First-principles data

crystal & symmetry & system & expt. & theory & result \\
\hline
InOCl & Pmmn & - & density 4.64 g/cm³ & r²SCAN+D3(BJ) & cell parameter a 3.535 angstrom; b lattice parameter 4.080 angstrom; cell parameter along the c axis 8.103 angstrom; ρ 4.725 g/cm3; ⟨dNN⟩ 2.263 angstrom; mean In–neighbor distance (6 nearest neighbors) 2.296 angstrom \\
Ga2Cu2ZrY & P-6m2 & - & - & DFT-r2SCAN & cell parameter a 4.228 angstrom; cell parameter along the c axis 6.942 angstrom; ρ 6.903 g/cm3; ⟨dNN⟩ 2.612 angstrom \\
Mo2WO8 & P-3m1 & under biaxial strain of +3% in the (0001) plane & - & r²SCAN+rVV10 & cell parameter a 5.806 angstrom; cell parameter along the c axis 5.496 angstrom; ρ 5.214 g/cm3; ⟨dNN⟩ 1.793 angstrom; shortest bond length from O to its first coordination sphere 1.705 angstrom; longest O bond length in the first coordination shell 1.941 angstrom \\
In2BNP2 & Cm & uniaxial [001] strain of -1.5% & - & DFT-r2SCAN & cell parameter a 11.87 angstrom; b lattice parameter 3.620 angstrom; cell parameter along the c axis 5.215 angstrom; ρ 5.143 g/cm3; ⟨dNN⟩ 1.933 angstrom; shortest bond length from In to its first coordination sphere 2.202 angstrom \\
GaSb & - & - & a = 6.09 Å (single crystal, 300 K), density 5.619 g/cm³ (single crystal, 293 K) & DFT-r2SCAN & cell parameter a 6.133 angstrom; ρ 5.513 g/cm3; ⟨dNN⟩ 2.656 angstrom; shortest bond length from Ga to its first coordination sphere 2.656 angstrom; longest Ga bond length in the first coordination shell 2.656 angstrom \\
HfSeTe & P3m1 & 1.5 GPa & - & r²SCAN+rVV10 & cell parameter a 3.826 angstrom; cell parameter along the c axis 6.336 angstrom; ρ 7.959 g/cm3; ⟨dNN⟩ 2.728 angstrom; shortest bond length from Hf to its first coordination sphere 2.657 angstrom; longest Hf bond length in the first coordination shell 2.870 angstrom \\
ScSe2 & C2/m & - & - & DFT-PBEsol & cell parameter a 6.417 angstrom; b lattice parameter 12.67 angstrom; cell parameter along the c axis 3.686 angstrom; ρ 5.474 g/cm3; ⟨dNN⟩ 2.641 angstrom; mean Se–neighbor distance (4 nearest neighbors) 2.734 angstrom \\
BN & F-43m & uniaxial [111] strain of +1.2% & unstrained BN (cubic (β), F-43m): density 3480 kg/m³; unstrained BN (zincblende, F-43m): a = 3.62 Å (298 K) & DFT-r2SCAN & cell parameter a 3.626 angstrom; ρ 3.459 g/cm3; ⟨dNN⟩ 1.565 angstrom; shortest bond length from N to its first coordination sphere 1.565 angstrom; longest N bond length in the first coordination shell 1.583 angstrom; mean lateral strain ε_lat -0.084 % \\
CaNiAu & Imma & - & - & DFT-r2SCAN & cell parameter a 5.230 angstrom; b lattice parameter 5.613 angstrom; cell parameter along the c axis 7.331 angstrom; ρ 9.128 g/cm3; ⟨dNN⟩ 2.750 angstrom \\
BaIn2H2 & P-3m1 & - & - & DFT-PBEsol & cell parameter a 4.866 angstrom; cell parameter along the c axis 4.899 angstrom \\
RhLaAsF & P4/nmm & - & - & DFT-r2SCAN & cell parameter a 4.034 angstrom; cell parameter along the c axis 8.739 angstrom; ρ 7.841 g/cm3; ⟨dNN⟩ 2.535 angstrom \\
chalcopyrite CuInSe2 & I-42d & -1.6% uniaxial strain along [110] & unstrained CuInSe2 (chalcopyrite, I-42d): a = 5.78, c = 11.6 Å, density 5.65 g/cm³ & DFT-r2SCAN & cell parameter a 5.757 angstrom; cell parameter along the c axis 11.79 angstrom; ρ 5.716 g/cm3; ⟨dNN⟩ 2.466 angstrom; shortest bond length from Cu to its first coordination sphere 2.416 angstrom; longest Cu bond length in the first coordination shell 2.419 angstrom \\
Cu2ZnSiS3Se & Cm & - & - & DFT-r2SCAN & cell parameter a 7.520 angstrom; b lattice parameter 7.457 angstrom; cell parameter along the c axis 6.494 angstrom; ρ 4.406 g/cm3; ⟨dNN⟩ 2.228 angstrom; conventional-cell β 125.0 degrees \\
Ga4CuAg & P4/mmm & - & - & DFT-r2SCAN & cell parameter a 4.065 angstrom; cell parameter along the c axis 6.328 angstrom; ρ 7.151 g/cm3; ⟨dNN⟩ 2.513 angstrom; mean Cu–neighbor distance (8 nearest neighbors) 2.481 angstrom \\
β-NaFeO2-type ZnGeN2 & - & - & a = 5.467, b = 6.446, c = 5.191 Å (powder XRD, on the paper's own axes) & DFT-r2SCAN & cell parameter a 5.447 angstrom; b lattice parameter 6.425 angstrom; cell parameter along the c axis 5.188 angstrom; ρ 6.074 g/cm3; ⟨dNN⟩ 1.898 angstrom \\
ScAgCd2 & Fm-3m & - & - & DFT-r2SCAN & cell parameter a 6.801 angstrom; ρ 7.974 g/cm3; ⟨dNN⟩ 2.945 angstrom; shortest bond length from Cd to its first coordination sphere 2.945 angstrom; longest Cd bond length in the first coordination shell 2.945 angstrom \\
LiSnP & P3m1 & - & - & r²SCAN+rVV10 & cell parameter a 3.809 angstrom; cell parameter along the c axis 5.293 angstrom; ρ 3.911 g/cm3; ⟨dNN⟩ 2.601 angstrom \\
YFe2GeSi & I4mm & +1.5% biaxial strain in the (001) plane & - & DFT-PBEsol & cell parameter a 3.996 angstrom; cell parameter along the c axis 9.498 angstrom; ρ 6.597 g/cm3; ⟨dNN⟩ 2.420 angstrom; shortest bond length from Si to its first coordination sphere 2.240 angstrom; longest Si bond length in the first coordination shell 2.240 angstrom \\
Ge5Si3 & Pm & under biaxial strain of +3.6% in the (001) plane & - & DFT-r2SCAN & cell parameter a 6.721 angstrom; b lattice parameter 4.071 angstrom; cell parameter along the c axis 6.710 angstrom; ρ 4.046 g/cm3; ⟨dNN⟩ 2.423 angstrom; shortest bond length from Si to its first coordination sphere 2.400 angstrom \\
α-CdP2 & - & under biaxial strain of -2.4% in the (001) plane & CdP2 (Pna21): a = 9.9, b = 5.408, c = 5.171 Å (diffraction, on the paper's own axes); unstrained CdP2 (α, Pna21): density 4.19 g/cm³ (single crystal, directly measured density) & DFT-HSE06 & cell parameter a 9.701 angstrom; b lattice parameter 5.309 angstrom; cell parameter along the c axis 5.328 angstrom; ρ 4.221 g/cm3; ⟨dNN⟩ 2.282 angstrom; shortest bond length from P to its first coordination sphere 2.163 angstrom \\
Se & C2 & - & Se (phase not stated): density 4.79 g/cm³ (given as specific gravity) & DFT-PBEsol & cell parameter a 6.976 angstrom; b lattice parameter 4.031 angstrom; cell parameter along the c axis 5.130 angstrom; ρ 5.454 g/cm3; ⟨dNN⟩ 2.442 angstrom; mean Se–neighbor distance (2 nearest neighbors) 2.442 angstrom \\
AlInPSb & Cm & - & - & DFT-r2SCAN & cell parameter a 14.19 angstrom; b lattice parameter 4.244 angstrom; cell parameter along the c axis 7.360 angstrom; ρ 4.482 g/cm3; ⟨dNN⟩ 2.510 angstrom; conventional-cell β 99.99 degrees \\
SnSr2I6 & C2/m & under biaxial strain of +3% in the (001) plane & - & r²SCAN+D3(BJ) & cell parameter a 20.04 angstrom; b lattice parameter 4.819 angstrom; cell parameter along the c axis 8.714 angstrom; ρ 4.220 g/cm3; ⟨dNN⟩ 3.248 angstrom; shortest bond length from I to its first coordination sphere 3.200 angstrom \\
Ga2Mo3TiC2 & P3m1 & - & - & DFT-r2SCAN & cell parameter a 3.051 angstrom; cell parameter along the c axis 13.13 angstrom; ρ 7.834 g/cm3; ⟨dNN⟩ 2.267 angstrom \\